Computed values

Compound & Symmetry & Case & Theory & Valence band maximum below the vacuum level [eV] & experiment \\
\hline
orthorhombic ordered Ge0.5Sn0.5O2 & Cmmm & (010) slab, d_slab = 9.8 Å & HSE06@PBE & 8.49 & - \\
rhombohedral MgGePAs & R3m & (11-20) slab, d_slab = 8.0 Å & GGA-PBEsol & 4.84 & - \\
monoclinic PtSSe & P2_1/m & freestanding sheet, 1 layer thick & PBE+D3(BJ) & 5.87 & - \\
Ga4AsSb3 & Cm & (010) surface, 6.4 Å film & r²SCAN & 4.91 & - \\
argutite (GeO2) & - & (100) slab, d_slab = 13.3 Å & HSE06@PBE & 9.74 & - \\
trigonal AlInCu2O4 & P-3m1 & (11-20) slab, d_slab = 4.6 Å & GGA-PBEsol & 4.54 & - \\
tetragonal GaKF4 & I-4m2 & (100) slab, d_slab = 14.9 Å & HSE & 10.25 & - \\
Hg2ZnSeTe2 & Imm2 & (100) surface, 8.8 Å film & PBE+D3(BJ) & 5.00 & - \\
Na2Se & - & thin (110)-oriented layer, thickness of about 10 Å, with substitution of the outermost Na by Li & r²SCAN & 5.48 & - \\
orthorhombic GeSe & - & freestanding sheet, 2 layers thick & HSE & 4.82 & GeSe (orthorhombic (GeS-type, Pnma)): ionisation energy 5.47 eV (photoemission) \\
AlGaInAs3 & - & thin (010)-oriented layer, t_film ≈ 10 Å, surface ∥ parent {100}_tet & HSE06@PBE & 5.33 & - \\
Ge2Si & Imma & (100) surface, 7.9 Å film, hydrogen-capped & r²SCAN & 4.64 & - \\